First-principles data

Calculations on orthorhombic URuB<sub>4</sub> (Cmmm) (+2% uniaxial strain along [001]) with PBEsol yield a volume of 10 Å³/atom.

Calculations on trigonal Hg<sub>4</sub>Zn<sub>2</sub>S<sub>3</sub>Te<sub>3</sub> (P3m1) (at 3 GPa) with Stillinger-Weber (force field) yield a volume of 26 Å³/atom.

With r2SCAN, we obtain for tetragonal Rb<sub>2</sub>SnClBr<sub>5</sub> (I4mm) a volume of 34 Å³/atom.

Calculations on tetragonal Ni<sub>2</sub>AgSb (P4/mmm) with r2SCAN yield a volume of 15 Å³/atom.

With r2SCAN, we obtain for orthorhombic Ba<sub>3</sub>Mn<sub>2</sub>O<sub>5</sub> (Immm) a volume of 16 Å³/atom.

Calculations on hexagonal SrNiO<sub>3</sub> (P6<sub>3</sub>/mmc) with r2SCAN yield a volume of 12 Å³/atom.

With PBEsol, we obtain for trigonal Ga<sub>5</sub>AlAs<sub>4</sub>Sb<sub>2</sub> (P3m1) (-2.4% biaxial strain in the (0001) plane) a volume of 24 Å³/atom.

Calculations on CoPb2 (Fddd) with PBEsol yield a volume of 20 Å³/atom.

With PBEsol, we obtain for monoclinic Ga<sub>5</sub>Al<sub>3</sub>N<sub>5</sub>As<sub>3</sub> (Pm) a volume of 15 Å³/atom.

With MACE-MPA-0 (machine-learned potential), we obtain for orthorhombic Zr<sub>2</sub>FeRh (Cmmm) a volume of 17 Å³/atom.

With SevenNet-l3i5+D3(BJ) (machine-learned potential), we obtain for monoclinic AgNCO (P2<sub>1</sub>/m) a volume of 14 Å³/atom. Experimentally, AgNCO (P21/m) has a volume of 14.89 Å³/atom (diffraction).

With LDA, we obtain for cubic TaWNiAl (F-43m) a volume of 14 Å³/atom.

Calculations on C3H6N8 (P-1) (at 0.5 GPa) with r2SCAN+D3(BJ) yield a volume of 8 Å³/atom. Experiment gives C3H6N8 (P-1) at ambient pressure a volume of 8.57 Å³/atom (150 K, diffraction).

With r2SCAN, we obtain for rhombohedral Nb<sub>2</sub>V<sub>3</sub>Mo (R-3m) (-1% biaxial strain in the (0001) plane) a volume of 15 Å³/atom.

With PBEsol, we obtain for monoclinic PtAu<sub>3</sub>Pd<sub>3</sub>Al (C2/c) a volume of 15 Å³/atom.

Calculations on tetragonal Ni<sub>2</sub>InSn<sub>3</sub> (P-4m2) with r2SCAN+rVV10 yield a volume of 20 Å³/atom.

Calculations on tetragonal FeNi<sub>4</sub>In<sub>5</sub> (P4/mmm) with MACE-MPA-0 (machine-learned potential) yield a volume of 16 Å³/atom.

Calculations on orthorhombic ZnGaF<sub>5</sub> (Immm) (+1.5% uniaxial strain along [100]) with PET-MAD-S 1.6+D3(BJ) (machine-learned potential) yield a volume of 12 Å³/atom.

With PBEsol, we obtain for rhombohedral Mn<sub>2</sub>MoN (R3m) (+2% biaxial strain in the (11-20) plane) a volume of 11 Å³/atom.

Calculations on trigonal Ti<sub>2</sub>Au<sub>4</sub>Cd<sub>3</sub> (P-3m1) with r2SCAN yield a volume of 18 Å³/atom.

With r2SCAN+SOC, we obtain for hexagonal HfPo (P6<sub>3</sub>/mmc) a volume of 26 Å³/atom. In experiments on it, the volume is 23.95 Å³/atom (diffraction).

Calculations on Ga6AlPSb6 (Imm2) (-1% biaxial strain in the (001) plane) with PET-OMat-S (machine-learned potential) yield a volume of 28 Å³/atom.

Calculations on tetragonal ZrMnSb (P4/nmm) with PBEsol yield a volume of 18 Å³/atom.

Calculations on rhombohedral ZnCdSn<sub>2</sub>O<sub>6</sub> (R3) with PBEsol yield a volume of 12 Å³/atom.

With r2SCAN+D3(BJ), we obtain for rhombohedral In<sub>4</sub>SSe<sub>3</sub>Te<sub>2</sub> (R3m) a volume of 27 Å³/atom.

With PBEsol, we obtain for post-perovskite Al<sub>2</sub>O<sub>3</sub> a volume of 8 Å³/atom. In the lab, Al2O3 (R-3c) shows a volume of 8.50 Å³/atom (diffraction).

Calculations on orthorhombic PbCuPt<sub>2</sub>O<sub>6</sub> (Cmmm) with r2SCAN yield a volume of 12 Å³/atom.

With SevenNet-0 (machine-learned potential), we obtain for trigonal CrVZrN<sub>3</sub> (P3m1) a volume of 10 Å³/atom.

With HSE06+D3, we obtain for triclinic C<sub>30</sub>H<sub>36</sub>Br<sub>2</sub>N<sub>2</sub>S<sub>4</sub> (P-1) a volume of 11 Å³/atom.

Calculations on rhombohedral ordered Cd<sub>0.4</sub>Hg<sub>0.6</sub>S (R3m) (-1.2% uniaxial strain along [1-100]) with r2SCAN yield a volume of 26 Å³/atom.

Calculations on tetragonal TaSbRh<sub>6</sub> (P4/mmm) with r2SCAN yield a volume of 15 Å³/atom.

With r2SCAN+D3(BJ), we obtain for triclinic C<sub>2</sub>H<sub>8</sub>ClN<sub>5</sub>O (P-1) (-3% uniaxial strain along [001]) a volume of 9 Å³/atom. Experiment gives unstrained C2H8ClN5O (P-1) a volume of 9.67 Å³/atom (120 K, diffraction).